Calculated properties

With DFT-PBEsol, we obtain for PbGe5 (space group P63mc) an elastic modulus C33 of 110.0 GPa, an elastic modulus C44 of 25.45 GPa, a ν_VRH of 0.281, a longitudinal wave speed cL in a polycrystal of 3.892 km/s, a polycrystalline shear wave velocity of 2.147 km/s and a Debye temperature derived from elastic moduli of 241.9 K.
When unstrained AlSb (F-43m) is measured, the thermal conductivity is 60 W/(m K) (298 K, lattice part) and the thermal conductivity is 56 W/(m K) (300 K). When unstrained AlSb (zincblende, F-43m) is measured, the thermal conductivity is 0.56 W/(cm K) (polycrystal, 300 K, large grain). Calculations on zinc blende AlSb (ε_biax = -1.2% in the (001) plane) with DFT-r2SCAN yield a softest optical mode frequency at q = 0 (negative if unstable) of 319.4 cm⁻¹, an isotropic average of the lattice thermal conductivity tensor at 300 K of 59.12 W/(m K), a κ_lat ⊥ c at 300 K of 58.03 W/(m K), a κph ∥ c at 300 K of 61.29 W/(m K) and a directionally averaged lattice thermal conductivity at 300 K without isotope scattering of 61.67 W/(m K).
With BLYP, we obtain for BaPtZn2Sn (space group I4mm) a ΔEf of -0.6 eV/atom.
Calculations on HfCdZn4 (space group P4/mmm) with N12 (remark: without LO-TO splitting) yield a top zone-centre optical mode of 172 cm⁻¹.
Calculations on Nb3S5Te (space group Cm, #8) with DFT (LDA) (remark: doubtful: it includes the strain energy of another functional's geometry) yield a ΔEf of -1.2 eV/atom.
With DFT-HSE06, we obtain for MgRuPdIn (space group F-43m, #216) (ε_biax = -2.4% in the (111) plane) a softest optical mode frequency at q = 0 (negative if unstable) of 165.2 cm⁻¹.
Calculations on Ba2TiTaO6 (space group P4/mmm, #123) (lattice parameters set to Ba2ZrTaO6 values) with r2SCAN+D3(BJ) yield a calculated band gap of 0.0 eV.
When MgTiO3 (R-3) is measured, the band gap is 3.7 eV (geikielite). Calculations on geikielite (MgTiO3) (space group R-3) with WC yield a calculated direct gap Eg,dir of 3.641 eV.
With DFT-HSE06, we obtain for Ti2TaMo3 (space group Cmmm) (+2% uniaxial strain along [100], other dimensions held) a calculated band gap of 0.0 eV.
Calculations on Ti2GeSi3 (space group Pmm2) with DFT-PBEsol yield a calculated band gap of 0.0 eV.
Calculations on InSnSb2 (space group Cmmm, #65) (lattice parameters set to AuSnSb2 values) with HISS (remark: doubtful) yield an avg. Fermi velocity vF of 9.702 10⁵ m/s.
Calculations on HgMg3TeSe3 (space group R3m) with DFT-PBEsol yield an average electron effective mass of 0.13 m₀.
Calculations on MoPt2 (space group I4/mmm, #139) (lattice parameters set to TaPt2 values) with DFT-r2SCAN yield a mean NN distance of 2.774 angstrom and an avg. NN distance at the Mo site (10 neighbors) of 2.785 angstrom.
With LAK, we obtain for Hf2Pd (space group I4/mmm, #139) a ΔEf of -0.4 eV/atom.
With SG4, we obtain for AuAlS2 (space group R-3m, #166) a bulk modulus of 87 GPa.
With DFT-PBEsol, we obtain for ordered AlAs0.5Sb0.5 (space group R3m, #160) an average electron effective mass of 0.10 m₀.
Calculations on VNiGa2 (space group P4/mmm) with DFT-PBEsol yield a bulk modulus of 171 GPa.
With PET-OMat-S (machine-learned potential), we obtain for TiNbSi (space group P4/nmm, #129) (remark: doubtful: the cell is unstable against strain in DFT) a polycrystalline shear modulus in the Voigt-Reuss-Hill approximation of 35.15 GPa, an E_VRH of 97.82 GPa, an elastic modulus C11 of 181.2 GPa, an elastic modulus C12 of 180.4 GPa, an elastic modulus C13 of 80.57 GPa and an elastic modulus C33 of 306.0 GPa.
Calculations on half-Heusler TiIrSb with DFT-PBEsol (remark: without LO-TO splitting) yield a top zone-centre optical mode of 229 cm⁻¹.
With DFT-HSE06, we obtain for Ag3AlB8 (space group P6/mmm, #191) a near-Fermi-level density of states (DOS, window half-width ≈ 0.4 eV) of 0.188 states/eV per atom.
Calculations on Pb5Se4Te (space group R-3m) (at 4 GPa) with DFT-PBEsol yield a softest optical mode frequency at q = 0 (negative if unstable) of 38.49 cm⁻¹.
With optB86b-vdW, we obtain for TaCuAl (space group P4/nmm, #129) a near-Fermi-level density of states (DOS, window half-width ≈ 0.2 eV) of 0.527 states/eV per atom.
In the lab, Co2C (Pnnm) shows a volume of 9.38 Å³/atom (diffraction). With WC, we obtain for Co2C (space group Pnnm) a mean atomic volume of 9 Å³ per atom.
In the lab, CuAlS2 (chalcopyrite, I-42d) at ambient pressure shows a density of 3.47 g/cm³. With rVV10, we obtain for CuAlS2 (space group Pm) (at 0.5 GPa) a length of lattice vector a of 3.818 angstrom, a cell parameter along the b axis of 3.818 angstrom, a cell parameter along the c axis of 5.145 angstrom, a theoretical density of 3.424 g cm⁻³, a mean NN distance of 2.359 angstrom and an avg. NN distance at the S site (4 neighbors) of 2.359 angstrom.
Calculations on BaCaMo2O8 (space group I-4) with DFT-r2SCAN yield a mean atomic volume of 15 Å³ per atom.
With DFT-HSE06, we obtain for NaPt2S3 (space group R-3m, #166) (lattice parameters set to NaPt2Se3 values) a calculated band gap of 1.9 eV.
With DFT-r2SCAN, we obtain for 2H delafossite CuAlO2 (ε_biax = -1% in the (11-20) plane) a calculated band gap of 2.4 eV.
Calculations on BaCaMg (space group I4mm, #107) with DFT-r2SCAN yield a basal-plane ρλ of 21.74 10⁻¹⁶ Ω m² and a c-axis resistivity scaling figure of merit (ρ0λ) of 21.75 10⁻¹⁶ Ω m².
Calculations on Li4Mg2ZnCdAs4 (space group I-42m, #121) with DD-RSH-CAM yield a calculated band gap of 1.9 eV.
Calculations on Ge3Si2C3 (space group Fmm2, #42) with DFT (LDA) yield a softest optical mode frequency at q = 0 (negative if unstable) of 175.4 cm⁻¹.
With rVV10, we obtain for HfZrSeTe3 (space group Cm, #8) a calculated band gap of 0.0 eV.
When SnS2 (P-3m1) is measured, the highest zone-centre phonon is 339 cm⁻¹ (single crystal, room-temperature far-infrared reflectivity). With DFT-r2SCAN, we obtain for SnS2 (space group Fd-3m, #227) (remark: without LO-TO splitting) a top zone-centre optical mode of 322 cm⁻¹.